First-principles data

hexagonal BaPtCu4 (P-6m2, hexagonal) by r2SCAN -> density of states within about 0.2 eV of the Fermi level 0.286 states/eV per atom, Drude plasma energy (mean over directions) 3.824 eV, Drude plasma energy (in the basal plane) 3.450 eV, Drude plasma energy (along c) 4.480 eV, resistivity times mean free path, ρλ (mean over directions) 21.77 10⁻¹⁶ Ω m², resistivity times mean free path, ρλ (in the basal plane) 25.22 10⁻¹⁶ Ω m²
CoPdNi2In (P3m1) by PBEsol+SOC -> density of states within about 0.2 eV of the Fermi level 1.164 states/eV per atom, largest spin moment on one atom 1.856 μB, largest orbital moment on one atom, in size 0.063 μB
cubic ScIr2In (Fm-3m, cubic), on the lattice of ScNi2In by HSE06 -> density of states within about 0.2 eV of the Fermi level 0.078 states/eV per atom
Sn7C (Pmm2), +1.5% uniaxial strain along [001] by r2SCAN -> density of states within about 0.2 eV of the Fermi level 0.157 states/eV per atom, energy relative to the unstrained cell 1.127 meV/atom, uniaxial stress, positive in tension 0.789 GPa
body-centered tetragonal indium by r2SCAN -> density of states within about 0.2 eV of the Fermi level 0.396 states/eV per atom, mean Fermi velocity 16.76 10⁵ m/s, Drude plasma energy (mean over directions) 10.64 eV, Drude plasma energy (in the basal plane) 10.57 eV, Drude plasma energy (along c) 10.78 eV, resistivity times mean free path, ρλ (mean over directions) 7.396 10⁻¹⁶ Ω m²; vs experiment: plasma energy 10.9 eV (unrestricted Drude plus two-Lorentz fit)
Sr2PdAgN (P4/mmm) by LDA -> density of states within about 0.2 eV of the Fermi level 0.454 states/eV per atom
tetragonal Au2Ag (I4/mmm, tetragonal) by PBEsol -> density of states within about 0.2 eV of the Fermi level 0.284 states/eV per atom, mean Fermi velocity 11.87 10⁵ m/s, Drude plasma energy (mean over directions) 8.384 eV, Drude plasma energy (in the basal plane) 8.213 eV, Drude plasma energy (along c) 8.715 eV, resistivity times mean free path, ρλ (mean over directions) 9.050 10⁻¹⁶ Ω m²
trigonal Nb2CuCS2 (P3m1, trigonal), at 7.5 GPa by LAK -> density of states within about 0.2 eV of the Fermi level 0.233 states/eV per atom